First-principles data

- GaIn3TeSe3 (P3m1), uniaxial strain ε = +2% along [0001]: HSE06@PBE calculated band gap 1.1 eV
- ScLuSi2O7 (C2): PBE calculated band gap 4.6 eV
- Zn3Cd2S5 (R3m), biaxial ε_∥ = +2.4%, (0001) plane: PBE calculated band gap 1.3 eV
- Pb2Cs2Cl3Br3 (P-4m2), at 1 GPa: PBE+D3 calculated band gap 1.4 eV; vs experiment: CsPbBr1.5Cl1.5 (alloy, Pnma) at ambient pressure: band gap 2.72 eV
- potassium metagermanate (K2GeO3) (C2/c): mBJ calculated band gap 4.7 eV
- Pt3V2SSe9 (P3m1): rVV10 calculated band gap 0.0 eV
- Ge5SiN8 (R-3m), -3.6% strain along [1-100], no Poisson relaxation: PBEsol calculated band gap 1.9 eV
- ZnCdS2 (Cm): RPBE calculated band gap 1.7 eV
- Ge4S2SeTe (I-4m2), at 8 GPa: r2SCAN calculated band gap 0.0 eV
- Co3O4 (Fd-3m): PBE calculated band gap 0.3 eV
- Ru4GeSi3 (R3): revPBE calculated band gap 0.2 eV
- MnTiCa2O6 (Fm-3m): PBE+U (remark: not the ground state) calculated band gap 1.5 eV
- GaIn2PAs2 (Immm), at 2 GPa: BLYP calculated band gap 0.0 eV
- SnGeS2, two-dimensional (2D) nanosheet: PBEsol calculated band gap 1.3 eV
- Fe7Pd (Cmmm), +2% uniaxial strain along [100]: LDA calculated band gap 0.0 eV
- beta-silicon tetrabromide, at 1 GPa: r2SCAN calculated band gap 4.5 eV
- Bi3AgNa2S6 (C2/m), biaxial ε_∥ = -1%, (001) plane: LDA calculated band gap 0.6 eV
- AgLiF2 (R-3m): HSE06@PBE calculated band gap 3.4 eV
- Cd4TeSe3 (P-43m), cell parameters taken from Hg4TeSe3: HSE06 calculated band gap 1.4 eV
- Al3InN4 (Cm), uniaxial strain ε = +1% along [001]: HSE06@PBE calculated band gap 3.4 eV
- Nb4WSi5 (R-3m): PBEsol calculated band gap 0.0 eV
- GeBiSbSe4 (R3m), biaxial ε_∥ = +1.5%, (0001) plane: LDA calculated band gap 0.0 eV
- MoWS2Se2 (Pm), +3% biaxial strain in (001), no Poisson relaxation: LDA calculated band gap 0.3 eV; vs experiment: MoWS2Se2 (alloy, P63/mmc): optical gap 1.74 eV (nanostructure, UV-Vis absorbance)
- In3AsSb2 (I-4m2), +2.25% biaxial strain in (001), no Poisson relaxation: LDA calculated band gap 0.0 eV